Computed values

Q: What does r2SCAN+D3(BJ) give for rhombohedral CS₁₄ (space group R-3m, no. 166)?
A: The hole effective mass (harmonic mean over directions) is 2.545 m₀ and the median energy of optical excitations is 5.697 eV.

Q: What does DFT-r2SCAN give for tetragonal WPd₂Pt (space group I4/mmm, no. 139) ((001)-plane biaxial strain: +4.5%)?
A: The ε_zz (z normal to the (001) plane) is -5.270 %.

Task: estimate the DFT-PBEsol result for monoclinic Sc₃PO₂ (space group C2/c, no. 15).
Answer: average DOS within approximately ±0.4 eV of the Fermi level 0.395 states/eV per atom

Task: estimate the DFT (LDA) result for IrSeBr (space group Pmmn) (remark: doubtful: it includes the strain energy of another functional's geometry).
Answer: ΔE_f -0.40 eV/atom

Q: What does SCAN give for triclinic C₈H₆I₄ (space group P-1, no. 2)?
A: The hole effective mass (harmonic mean over directions) is 1.220 m₀.

Task: estimate the DFT-PBEsol result for monoclinic NaSbS₂ (space group C2/m, no. 12) (remark: doubtful: the gap is so narrow that the bands may be inverted).
Answer: hole effective mass (harmonic mean over directions) 0.049 m₀

Q: What does vdW-DF3-opt1 give for monoclinic In₄Ga₂AlAs₇ (space group C2, no. 5)?
A: The volume per atom is 26.0 Å³ per atom.

Task: estimate the r2SCAN+D3(BJ) result for rhombohedral TiNBr (space group R-3m, no. 166) (constrained to the ZrNBr lattice).
Answer: elastic modulus C11 81.44 GPa, elastic modulus C12 15.12 GPa, elastic modulus C33 -1.76 GPa and elastic modulus C44 5.81 GPa

Q: What does DFT-r2SCAN give for trigonal CsKTeSe (space group P3m1, no. 156) (uniaxially strained by +2.4% along [11-20], zero transverse strain)?
A: The calculated minimum vertical band gap is 1.202 eV.

Q: What does DFT-HSE06 give for Ag2CoSnS4 (space group I-4) (-1% biaxial strain in the (001) plane)?
A: The total magnetic moment per atom is 0.00 μB/atom.

Task: estimate the r2SCAN+rVV10 result for C4H16Cl6N2Pt (space group Immm) (-0.8% uniaxial strain along [100]).
Answer: volume per atom 13.1 Å³ per atom

Q: What does sX-LDA give for monoclinic Ca₂LaNbO₆ (space group C2/m, no. 12) (constrained to the Sr₂LaNbO₆ lattice)?
A: The calculated minimum vertical band gap is 4.407 eV.

Q: What does DFT-r2SCAN give for orthorhombic V₆MnCo (space group Cmmm, no. 65)?
A: The volume per atom is 12.2 Å³ per atom.

Q: What does rigid-ion Morse (force field) give for rhombohedral MgAl₂GeO₆ (space group R3, no. 146)?
A: The elastic modulus C44 is 89.18 GPa, the VRH Poisson's ratio is 0.293, the aggregate compressional wave velocity V_P is 9.127 km/s, the transverse wave speed c_T in a polycrystalline solid is 4.940 km/s and the θ_D from elastic constants is 786.6 K.

Q: What does DFT (LDA) give for C6H22Br4N2Sn (space group P-1) (at 4 GPa)?
A: The hole effective mass (harmonic mean over directions) is 2.038 m₀.

Q: What does DFT (LDA) give for tetragonal Co₂Al₃ (space group I4/mmm, no. 139)?
A: The average DOS within approximately ±0.2 eV of the Fermi level is 0.642 states/eV per atom, the spin polarization around the Fermi energy is -12.77 % and the maximum local spin moment is 0.279 μ_B.

Task: estimate the DFT-HSE06 result for trigonal LaGdGeN₂O₂ (space group P3m1, no. 156).
Answer: total magnetic moment per atom 1.00 μB/atom

Task: estimate the rigid-ion Morse (force field) result for trigonal ordered Mg₀.₅Zn₀.₅O (space group P3m1, no. 156).
Answer: volume per atom 11.8 Å³ per atom

Q: What does DFT-PBEsol give for tetragonal Cs₂HI (space group P4/mbm, no. 127) ((001)-plane biaxial strain: +1%)?
A: The volume per atom is 41.2 Å³ per atom.

Task: estimate the HSE12 result for beta-acetonitrile (C₂H₃N) (pressure: 2 GPa).
Answer: calculated band gap 8.21 eV

Task: estimate the DFT-PBEsol result for Bi2Se3 (space group P-421c).
Answer: volume per atom 30.9 Å³ per atom
In the lab, Bi2Se3 (R-3m) shows a volume of 28.38 Å³/atom (diffraction).

Task: estimate the MACE-MPA-0+D3(BJ) (machine-learned potential) result for CdAl2SnO6 (space group P-3m1) (-2% biaxial strain in the (0001) plane).
Answer: volume per atom 11.6 Å³ per atom

Task: estimate the DFT-r2SCAN result for Hf5Ge3 (space group P63/mcm) (-1.5% biaxial strain in the (0001) plane).
Answer: ε_zz (z normal to the (0001) plane) 0.691 %

Task: estimate the DFT-HSE06 result for rhombohedral LaGaO₃ (pressure: 4.5 GPa).
Answer: calculated band gap 5.76 eV
In experiments on LaGaO3 (orthorhombic perovskite, Pnma) at ambient pressure, the band gap is 4.4 eV.